When ZrSeHBr (R3m) is calculated with TM (remark: doubtful: it includes the strain energy of another functional's geometry), the ΔE<sub>f</sub> is -1.3 eV/atom.

When monoclinic Na<sub>4</sub>SiGeO<sub>6</sub> (Cm, no. 8) (1/1 superlattice) is calculated with DFT-LDA, the ΔE<sub>f</sub> is -2.3 eV/atom.

Experimentally, Ni2B (I4/mcm) has a formation enthalpy of -0.22 eV/atom (tetragonal, 298 K). When tetragonal Ni<sub>2</sub>B (nickel boride) (I4/mcm, no. 140) is calculated with MACE-MPA-0 (machine-learned potential), the ΔE<sub>f</sub> is -0.3 eV/atom.

We ran r2SCAN+rVV10 on orthorhombic CoNi<sub>3</sub>Se<sub>2</sub>S<sub>2</sub> (Cmm2, no. 35) (1/1 superlattice) and found that its ΔE<sub>f</sub> is -0.4 eV/atom.

When HgAsP (I212121) is calculated with r2SCAN meta-GGA, the ΔE<sub>f</sub> is 0.1 eV/atom.

When Ga2S2Te (I41md) is calculated with DFT-LDA, the ΔE<sub>f</sub> is -0.6 eV/atom.

We ran vdW-DF-cx on monoclinic LuScNAs (P2/m, no. 10) (1/1 superlattice) (remark: doubtful: it includes the strain energy of another functional's geometry) and found that its ΔE<sub>f</sub> is -1.7 eV/atom.

When orthorhombic Ti<sub>2</sub>SiGe (Pmc2<sub>1</sub>, no. 26) (1/1 superlattice) is calculated with DFT (PBEsol), the ΔE<sub>f</sub> is -0.7 eV/atom.

When LaCuZn2Ge (Imm2) is calculated with SOGGA, the ΔE<sub>f</sub> is -0.5 eV/atom.

When tetragonal Zn<sub>2</sub>STe (I-42d, no. 122) is calculated with DFT (PBEsol), the ΔE<sub>f</sub> is -0.6 eV/atom.

We ran r2SCAN meta-GGA on orthorhombic TaTiSi<sub>2</sub> (tantalum titanium silicide) (Pmc2<sub>1</sub>, no. 26) (2/2 superlattice) and found that its ΔE<sub>f</sub> is -0.6 eV/atom.

As measured, Mo3Ga (Pm-3n) has a formation enthalpy of -66.4 kJ/mol (powder, high-temperature direct synthesis calorimetry). We ran OFR2 on A15 Mo3Ga (Pm-3n) (remark: doubtful: it includes the strain energy of another functional's geometry) and found that its ΔE<sub>f</sub> is -0.2 eV/atom.

When tetragonal LaZnSi (lanthanum zinc silicide) (I4<sub>1</sub>md, no. 109) is calculated with WC (remark: doubtful: it includes the strain energy of another functional's geometry), the ΔE<sub>f</sub> is -0.6 eV/atom.

When orthorhombic Sc<sub>2</sub>Zr<sub>3</sub>Ti<sub>3</sub>P<sub>4</sub> (scandium zirconium titanium phosphide) (Pmn2<sub>1</sub>, no. 31) (2/2 superlattice) is calculated with HSE06 hybrid DFT, the ΔE<sub>f</sub> is -1.1 eV/atom.

When monoclinic Pb<sub>2</sub>CdSnS<sub>4</sub> (lead cadmium tin sulfide) (P2/m, no. 10) is calculated with DFT (PBEsol), the ΔE<sub>f</sub> is -0.5 eV/atom.

We ran MACE-MPA-0 (machine-learned potential) on orthorhombic Mn<sub>2</sub>NiPdAl<sub>4</sub> intermetallic (Pmmm, no. 47) (1/1 superlattice) and found that its ΔE<sub>f</sub> is -0.5 eV/atom.

We ran optPBE-vdW on hexagonal InCu intermetallic (P6<sub>3</sub>/mmc, no. 194) (remark: doubtful: it includes the strain energy of another functional's geometry) and found that its ΔE<sub>f</sub> is 0.1 eV/atom.

When tetragonal MgGa<sub>2</sub>Se<sub>4</sub> (magnesium gallium selenide) (P-42m, no. 111) is calculated with TM (remark: doubtful: it includes the strain energy of another functional's geometry), the ΔE<sub>f</sub> is -0.8 eV/atom.

When FeNiPd3Au (Pmmm) (1 + 1 superlattice) is calculated with PET-OMat-S (machine-learned potential), the ΔE<sub>f</sub> is -0.1 eV/atom.

We ran DFT (PBEsol) on tetragonal KNaTe (potassium sodium telluride) (P4/nmm, no. 129) and found that its ΔE<sub>f</sub> is -1.0 eV/atom.

In the lab, Pt3Ga (Pm-3m) shows a formation enthalpy of -0.428 eV/atom (powder, direct synthesis calorimetry at 1373 K). When L12 Pt<sub>3</sub>Ga (Pm-3m, no. 221) is calculated with r2SCAN meta-GGA, the ΔE<sub>f</sub> is -0.5 eV/atom.

When AuInGeSe4 (I-4) is calculated with r2SCAN meta-GGA (remark: doubtful: it includes the strain energy of another functional's geometry), the ΔE<sub>f</sub> is -0.4 eV/atom.

When rhombohedral Sc<sub>3</sub>InSe<sub>3</sub>S<sub>3</sub> (R3, no. 146) (1/1 superlattice) is calculated with HSE06 hybrid DFT, the ΔE<sub>f</sub> is -1.6 eV/atom.

When tetragonal Ti<sub>2</sub>W<sub>4</sub>MnCo intermetallic (P-4m2, no. 115) (1/1 superlattice) is calculated with vdW-DF2 (remark: doubtful: it includes the strain energy of another functional's geometry), the ΔE<sub>f</sub> is 0.0 eV/atom.

We ran r2SCAN meta-GGA on MoWBC2 (Pmm2) (2 + 2 superlattice) and found that its ΔE<sub>f</sub> is 0.4 eV/atom.

When rhombohedral MgZrO<sub>3</sub> (magnesium zirconium oxide) (R3c, no. 161) is calculated with r2SCAN meta-GGA, the ΔE<sub>f</sub> is -3.4 eV/atom.

We ran MACE-MPA-0 (machine-learned potential) on BiNbO4 (P2/c) and found that its ΔE<sub>f</sub> is -2.2 eV/atom.

We ran TM on ZrV2C (Cmcm) (remark: doubtful: it includes the strain energy of another functional's geometry) and found that its ΔE<sub>f</sub> is -0.4 eV/atom.

We ran r2SCAN meta-GGA on orthorhombic Pb<sub>4</sub>Cd<sub>2</sub>Se<sub>3</sub>S<sub>3</sub> (Pmmm, no. 47) (1/1 superlattice) and found that its ΔE<sub>f</sub> is -0.7 eV/atom.

We ran DFT (PBEsol) on Y2Ag2SiGe (P-3m1) (2 + 2 superlattice) and found that its ΔE<sub>f</sub> is -0.6 eV/atom.

We ran r2SCAN meta-GGA on hexagonal LaYAu<sub>2</sub>O<sub>4</sub> (lanthanum yttrium gold oxide) (P-6m2, no. 187) (2/2 superlattice) and found that its ΔE<sub>f</sub> is -2.4 eV/atom.

When LaCuHgAu (Amm2) (1 + 1 superlattice) is calculated with r2SCAN+SOC (remark: doubtful: it includes the strain energy of another functional's geometry), the ΔE<sub>f</sub> is -0.5 eV/atom.